ScTaO₂F₄ [No. 38] / r2SCAN+rVV10 / frequency of the highest optical mode at q = 0 neglecting LO–TO splitting 637 1/cm / dominant Raman peak position (120–400 cm⁻¹ window) 252 1/cm / differential Raman cross-section per unit volume of the most intense peak between 120 and 400 cm⁻¹ 578.6 10⁻⁹ per cm and steradian / Raman efficiency summed over all non-longitudinal modes between 120 and 400 cm⁻¹ 1855.6 10⁻⁹ per cm and steradian / fraction of the full spectrum's integrated Raman intensity due to the strongest line from 120 to 400 cm⁻¹ 19 %
KSnSb [R3m] / r2SCAN+rVV10 / volume 36.2 Å³/atom; vs experiment: KSnSb (P63mc): volume 35.89 Å³/atom (diffraction)
Sc-Rh-Al compound ScRhAl₅ [No. 123] / DFT (PBEsol) / E_form -0.62 eV atom⁻¹
Na₂Sr₃O₄ (sodium strontium oxide) [No. 166] / r2SCAN+rVV10 / E_form -2.48 eV atom⁻¹
Zr-Hg-Al compound Zr₃HgAl [No. 65] / DFT (PBEsol) / mass per unit volume 8.24 g/cm³ / DOS at the Fermi level 0.71 per eV per atom
MgSc₂F₈ (magnesium scandium fluoride) [No. 38] / r2SCAN meta-GGA / mass per unit volume 2.63 g/cm³ / energy above the lowest-energy combination of other phases 63 meV per atom / E_coh per atom 5.61 eV atom⁻¹
RbScF₄ (rubidium scandium fluoride) [No. 123] / r2SCAN+rVV10 / magnetic moment 0.00 μB/atom
K₃AuSe₂ (potassium gold selenide) [No. 167] / r2SCAN+rVV10 / mass per unit volume 3.85 g/cm³ / energy above the lowest-energy combination of other phases -48 meV per atom / E_coh per atom 3.09 eV atom⁻¹
TiReSi (titanium rhenium silicide) [No. 189] / isotropic Eliashberg theory in PBEsol / isotropic Eliashberg T_c 0.0 K
TiPN₃ [No. 9], temperature: 300 / r2SCAN meta-GGA / phonon thermal conductivity κ_ph in the direction where it is highest, from the Boltzmann equation with r2SCAN at 300 K 32.33 W m⁻¹ K⁻¹ / average lattice thermal conductivity κ_L at 300 K without isotope scattering (Boltzmann transport equation, r2SCAN) 23.52 W m⁻¹ K⁻¹ / r2SCAN BTE 4ph share of heat-carrying phonon scattering at T = 300 K 2 % / phonon mean free path at which the normalized cumulative κ_L reaches 0.5 (BTE with r2SCAN, T = 300 K) 76.6 nm
1T-tantalum carbosulfide / r2SCAN+D3 / mass per unit volume 9.15 g/cm³ / energy above the lowest-energy combination of other phases -35 meV per atom / DOS at the Fermi level 0.26 per eV per atom
CuScSeS [No. 12] / HSE06 hybrid DFT / theoretical band gap E_g 1.68 eV